DFT results

zinc hexathiohypodiphosphate (space group C2/m); r2SCANh; lattice constant a 5.968 Å; lattice constant b 10.339 Å; lattice constant c 7.008 Å; cell angle β 106.37 degrees; vs experimental value: a = 5.97 Å (on the paper's own axes)
KBOC (space group R3m); BEEF-vdW; lattice constant a 10.204 Å; lattice constant c 9.041 Å; vs experimental value: a = 10.075, c = 8.864 Å (296 K, diffraction)